Computed values

* Magnéli phase V7O13: HSE formation energy -2.6 eV/atom [expt.: formation enthalpy = -4811.5 kJ/mol (298 K)]
* BaCaZr2O6 (Imm2): r²SCAN formation energy -3.6 eV/atom
* CuIn3P2S2 (#115): r²SCAN formation energy -0.5 eV/atom
* Ca4H6O (#137): HSE formation energy -1.0 eV/atom
* TiPd3Pt4 (#139): r²SCAN formation energy -0.5 eV/atom
* Ti3PdO (I4/mcm): r²SCAN formation energy -1.4 eV/atom
* B20 RuGe: HSE formation energy -0.5 eV/atom
* delafossite CuScO2 (R-3m): r2SCANh formation energy -2.6 eV/atom
* GeAs4Se8 (#216): r2SCAN+rVV10 formation energy -0.1 eV/atom
* Al2Te2Se (#44): r²SCAN formation energy -0.7 eV/atom
* TlYS2 (#166): r2SCAN+rVV10 formation energy -1.7 eV/atom
* strontium hafnate (SrHfO3) (#167): r2SCAN0 formation energy -3.7 eV/atom [expt.: SrHfO3 (Pnma): formation enthalpy = -1784 kJ/mol, or -3.697 eV/atom (298 K, Kubaschewski's thermochemical tables)]
* CdZn4S5 (#156): r²SCAN formation energy -0.9 eV/atom
* IrVO5 (Pnma): r2SCAN+U formation energy -1.5 eV/atom
* Heusler ScAu2Al: LDA formation energy -0.8 eV/atom
* Ti3AlC (#221): r²SCAN formation energy -0.7 eV/atom
* ZnGaAlTe4 (#82): r²SCAN formation energy -0.5 eV/atom
* MgGa2SnN4 (#7): r²SCAN formation energy -0.6 eV/atom
* Ra5Bi2O2 (#123): r2SCAN+rVV10 formation energy -1.8 eV/atom
* Zr2Al3 (Fdd2): r²SCAN formation energy -0.6 eV/atom [expt.: formation enthalpy = -270 kJ/mol (Knudsen effusion)]
* half-Heusler ZrPtSn: r²SCAN formation energy -1.2 eV/atom
* Bi3ScO6 (#148): r²SCAN formation energy -1.8 eV/atom
* CaAcZn2 (Fm-3m): r²SCAN formation energy -0.3 eV/atom
* Hg3Bi4Sb2 (#2): r2SCAN+rVV10 formation energy 0.1 eV/atom